DFT results

Cs2SnCl3Br in I4mm; LDA; directionally averaged hole effective mass (harmonic mean): 0.155 mₑ
cadmium telluride (CdTe) in P6$_4$22; HSE06; computed min. direct gap: 0.947 eV; vs expt.: CdTe (zinc blende, F-43m): band gap = 1.5 eV
CaK$_2$Se$_2$ in P$\bar{3}$m1, (10$\bar{1}$0) plane strained biaxially by +1.6%, remaining dimensions unchanged; MS0; strain energy E$_s$: 2.266 meV per atom; ⟨σ$_∥$⟩ (tension positive): 0.765 GPa
Al$_4$CN$_2$S in I$\bar{4}$2m; r2SCAN; elastic modulus C$_{33}$: 226.7 GPa; elastic modulus C$_{44}$: 139.0 GPa; Poisson's ratio (Voigt–Reuss–Hill average): 0.241; aggregate compressional wave velocity V$_P$: 9.944 km s⁻¹; v$_t$ (polycrystal): 5.811 km s⁻¹; Debye temperature from elastic constants: 825.0 K
CaInSn in P6$_3$/mmc, pressure: 0.5 GPa; HISS; atomic volume: 26.5 Å³ per atom
C17H10N5O8Se4 in P-1; rVV10; E$_f$: -0.13 eV/atom
RhNiCuIn$_2$ in P3m1, pressure: 3 GPa; BEEF-vdW; atomic volume: 17.1 Å³ per atom
CaPAsO$_6$ in P312; revTPSS; E$_f$: -2.08 eV/atom
rock-salt HfN in Fm-3m; r2SCAN; lattice parameter along the a axis: 4.511 Å; ρ: 13.93 g/cc; average nearest-neighbor distance: 2.256 Å; vs expt.: a = 4.525 Å (rock-salt), density = 13.9 g/cm³ (cubic)
NbMoWReSe$_8$ in Pmm2; LDA; computed band-gap energy: 0.00 eV
Hf$_6$Sn$_2$As in P$\bar{6}$2m; optB88-vdW (remark: doubtful: it includes the strain energy of another functional's geometry); E$_f$: -0.43 eV/atom
Ca$_4$BiSe$_2$Cl in I4/mmm; HSE06; E$_f$: -1.84 eV/atom
Pd2Cu13 in P-1; GAM; electronic DOS in a window of about ±0.4 eV centered on the Fermi energy: 0.310 states/eV per atom
Ba4ZnAg2Al in C2; MACE-MPA-0 (machine-learned potential); E$_f$: -0.20 eV/atom
alpha-nitrogen in Pa$\bar{3}$; evGW@r2SCAN; computed band-gap energy: 15.30 eV; vs expt.: N2 (Pa-3): optical gap = 8.5 eV (film, 6 K, VUV absorption)
NpCo$_2$ in Fd$\bar{3}$m; PBEsol (remark: doubtful); spin polarisation of the electronic states near the Fermi level: 58.83 %
CsKI$_2$O$_6$ in Pm; HSE06; computed min. direct gap: 4.211 eV
α-cristobalite germania; evGW@r2SCAN; computed min. direct gap: 7.588 eV; vs expt.: GeO2 (rutile, P42/mnm): band gap = 4.68 eV
SnGaSiN$_3$ in Cc; MACE-MPA-0 (machine-learned potential); bulk elastic modulus: 110 GPa
Ni$_3$CuAl$_2$ in P3m1, -1.2% isotropic strain within the (11$\bar{2}$0) plane; LDA; electronic DOS in a window of about ±0.2 eV centered on the Fermi energy: 0.645 states/eV per atom; strain energy E$_s$: 3.201 meV per atom; ⟨σ$_∥$⟩ (tension positive): -3.868 GPa
MgTi2O4 in Cmcm, -3% biaxial strain in the (001) plane; r2SCAN; atomic volume: 9.4 Å³ per atom
Li$_5$PO in P4/mmm; HSE06; atomic volume: 10.9 Å³ per atom
VRuCoNi in Pmmm, on the lattice of VRuCoPt; PBEsol+SOC; computed band-gap energy: 0.00 eV
Ta8Nb3 in C2/m, -3% biaxial strain in the (001) plane; r2SCAN; electronic DOS in a window of about ±0.4 eV centered on the Fermi energy: 1.266 states/eV per atom; strain energy E$_s$: 28.36 meV per atom; ⟨σ$_∥$⟩ (tension positive): -8.399 GPa
Ti2Co3Al in P4/mmm; r2SCAN (remark: doubtful: it includes the strain energy of another functional's geometry); E$_f$: -0.48 eV/atom
TiSe$_5$ in Cmcm, +2.4% isotropic strain within the (010) plane; mBEEF; reflectivity at 589 nm: 44.66 %; refractive index at 589 nm: 2.486; refractive index at 193 nm: 1.035; optical extinction coefficient at a wavelength of 193 nm: 1.384
C$_6$H$_5$ClN$_2$ in P$\bar{1}$; TASK; computed min. direct gap: 2.880 eV
V3RhPt4 in Amm2, at 4 GPa; vdW-DF-cx; electronic DOS in a window of about ±0.2 eV centered on the Fermi energy: 1.018 states/eV per atom
SNF in P$\bar{4}$2$_1$c; r2SCAN+D3(BJ); energy at which optical absorption first reaches 10 per micrometre: 4.588 eV; reflectivity at 589 nm: 10.53 %; refractive index at 589 nm: 1.961; optical extinction coefficient at a wavelength of 589 nm: 0.000; refractive index at 193 nm: 2.258; optical extinction coefficient at a wavelength of 193 nm: 0.810
Pt6In8Si in R-3; r2SCAN; atomic volume: 19.5 Å³ per atom
lithium thiogallate (LiGaS$_2$) in Fdd2; r2SCAN; atomic volume: 19.9 Å³ per atom; vs expt.: LiGaS2 (Pna21): volume = 20.01 Å³/atom (diffraction)
C$_{16}$H$_{12}$O$_2$ in P2$_1$; rVV10 (remark: doubtful); m$_e$*: 4.58 mₑ